Calculated properties

Task: estimate the PBE+D3(BJ) result for dibarium nitride (space group R-3m).
Answer: density of states within about 0.2 eV of the Fermi level 0.643 states/eV per atom and mean Fermi velocity 2.772 10⁵ m/s

Q: What does DFT-PBE give for PbSi (space group I-4m2)?
A: The density is 7.924 g/cm³, the mean distance to the nearest neighbour is 2.907 Å, the lattice constant a is 5.597 Å, the lattice constant c is 3.147 Å and the mean distance from the Si site to its 6 nearest neighbours is 2.987 Å.

When CoSi2 (Fm-3m) at ambient pressure is measured, the volume is 12.87 Å³/atom (diffraction).
Q: What does GFN1-xTB (tight binding) give for fluorite-type CoSi2 (space group Fm-3m) (at 12 GPa)?
A: The volume is 13 Å³/atom.

Q: What does DFT-PBEsol give for ordered SrHf<sub>0.5</sub>Ti<sub>0.5</sub>O<sub>3</sub> (space group P4/mmm) (at 6 gigapascals)?
A: The volume is 12 Å³/atom.

Q: What does SevenNet-l3i5+D3(BJ) (machine-learned potential) give for HfPtS<sub>4</sub> (space group P2/m)?
A: The formation energy is -1.0 eV/atom.

Q: What does MACE-MPA-0 (machine-learned potential) give for CaCeZr<sub>2</sub>O<sub>7</sub> (space group Imma)?
A: The shear modulus (Hill average) is 75.53 GPa, the Young's modulus (Hill average) is 192.5 GPa, the Poisson's ratio (Hill average) is 0.274, the longitudinal speed of sound in a polycrystal is 6.857 km/s, the transverse speed of sound in a polycrystal is 3.825 km/s and the elastic Debye temperature is 527.6 K.

Q: What does WC give for RuFe (space group R-3m) (remark: not the ground state)?
A: The net magnetic moment is 0.9 μB/atom.

Q: What does PET-OMat-S (machine-learned potential) give for Na6NAs (space group P-6m2) (remark: without LO-TO splitting)?
A: The highest zone-center phonon frequency is 263 cm-1.

Q: What does DFT-HSE06 give for TiSn<sub>3</sub>O<sub>8</sub> (space group C222)?
A: The computed smallest direct gap is 4.036 eV.

In experiments on ZnSe (zincblende, F-43m), the bulk modulus is 62.4 GPa.
Task: estimate the PET-OMat-S+D3(BJ) (machine-learned potential) result for zinc selenide (space group P4/nmm).
Answer: bulk modulus 29 GPa

Task: estimate the HSEsol result for VO2 (space group I41/a) (on the lattice of NbO2).
Answer: largest spin moment on one atom 0.815 μB

Task: estimate the optB88-vdW result for ordered Ba<sub>0.75</sub>Sr<sub>0.25</sub>O (space group Pm-3m) (+4.5% [001] uniaxial strain).
Answer: computed smallest direct gap 2.110 eV

Experimentally, CaO (Fm-3m) has a band gap of 7.0 eV.
Q: What does GW (G0W0@PBE) give for calcium oxide?
A: The computed band gap is 5.9 eV.

Q: What does DFT-r2SCAN give for InSn<sub>3</sub> (space group Fm-3m) (-0.8% [111] uniaxial strain)?
A: The lattice constant a is 7.582 Å, the density is 7.177 g/cm³, the mean distance to the nearest neighbour is 3.252 Å, the shortest distance from Sn to its first shell of neighbours is 3.248 Å, the longest distance from Sn to its first shell of neighbours is 3.295 Å and the mean transverse strain is 0.383 %.

Task: estimate the DFT-PBEsol result for Ta3Nb2C5 (space group Cm).
Answer: mean distance from the C site to its 6 nearest neighbours 2.256 Å

In the lab, unstrained Na2MoO4 (Fd-3m) shows an optical gap of 4.57 eV (absorption edge from [F(R)hv]^2 plot, UV-Vis diffuse reflectance).
Task: estimate the HSE06@PBE result for sodium molybdate (space group Fd-3m) (+0.5% [001] uniaxial strain).
Answer: computed band gap 6.3 eV